formula; symmetry; system; functional; remark; result; observed
Ba2LaRuO6; #2; (100)-plane biaxial strain: +1%; PBEsol; not the ground state; volume 15.5 Å³/atom; unstrained Ba2LaRuO6 (P-1): volume 15.59 Å³/atom (diffraction)
L12 CrNi3; -; -1% [001] uniaxial strain; PBEsol; -; net magnetic moment 0.53 μB/atom; -
FrYSe2; #166; -1.6% [11-20] uniaxial strain; HSE06; -; volume 33.1 Å³/atom; -
Ag2BiAsO6; C2; -; HSE06; -; volume 13.9 Å³/atom; -